Crystal; Space group; Case; Functional; Remark; Result; experimental value
Cd2Be4S5Se; No. 160; -; DFT-HSE06; -; volume 18 Å³/atom; -
In3PAsSb; No. 156; -; mTASK; doubtful: so small a gap may close between the k-points; calculated electronic band gap 0.0 eV; -
BaMgAg; No. 187; -; DFT-PBEsol; -; "product of resistivity and electron mean free path, averaged over directions 16.78 10⁻¹⁶ Ω m²; ρ0λ within the basal plane 14.68 10⁻¹⁶ Ω m²; ρ0λ along c 23.52 10⁻¹⁶ Ω m²; Hill-averaged Poisson ratio 0.365; speed of sound (longitudinal, polycrystalline) 2.799 km/s; S-wave velocity of the polycrystalline material 1.292 km/s"; -
YMn2Al2C; P4/mmm; -; DFT-PBEsol; -; "DOS within ~0.4 eV of EF 0.540 states/eV per atom; spin polarization around the Fermi energy -14.04 %; maximum local spin moment 0.948 Bohr magnetons"; -
LaAu2Si2; No. 139; -; DFT-PBEsol; -; intrinsic resistivity at 300 K 22 μΩ-cm; -
Rb2PdH2; No. 139; keeping the Cs2PdH2 lattice; DFT-HSE06; -; calculated electronic band gap 1.7 eV; -
Ge2BiGaSe5; No. 8; -; DFT-r2SCAN; doubtful; "mean clamped-ion dielectric constant 13.09; zero-frequency electronic refractive index (directional average) 3.618"; -
HfTiBS; No. 160; -; DFT-PBEsol; -; formation energy -1.1 eV atom⁻¹; -
Ga2AlN3; No. 156; +3% strain along [0001], no Poisson relaxation; DD-r2SCANH; -; calculated electronic band gap 3.8 eV; Ga2AlN3 (alloy, P63mc): band gap = 4.09 eV (film, photoluminescence peak)
Ag2CdSiS4; Pmn21; +3.6% shear strain between [010] and [100]; PBE0-1/3; -; wavenumber of the lowest-lying optical phonon at the Brillouin zone centre (negative if imaginary) 35.45 cm^-1; -
SrCaAgBi; F-43m; on the lattice of SrCaAgSb; DFT-HSE06; -; calculated lowest direct band-gap energy E_dir 0.225 eV; -
Ba2MgInZn2Ga4; No. 21; (001) in-plane biaxial strain of -1%; r2SCAN+rVV10+SOC; doubtful; DOS within ~0.2 eV of EF 0.397 states/eV per atom; -
ZrPtGe; No. 216; pressure: 4.5 GPa; DFT (LDA); -; volume 18 Å³/atom; ZrPtGe (Pnma) at ambient pressure: volume = 16.91 Å³/atom (295 K, diffraction)
CaYIr2; P4/mmm; -; DFT-r2SCAN; -; "D_calc 10.80 g/cm3; mean nearest-neighbour distance 2.926 Å; a 3.384 Å; c 6.891 Å; average distance from the Ir site to its 14 nearest neighbors 3.144 Å"; -
W2VC3; No. 8; -; DFT-PBEsol; -; intrinsic resistivity at 300 K 25 μΩ-cm; -
AcLaTl2Se2S2; P2/m; +0.75% shear strain between [010] and [100]; DFT-r2SCAN; without LO-TO splitting; highest-frequency Γ mode without LO–TO splitting 226 cm^-1; -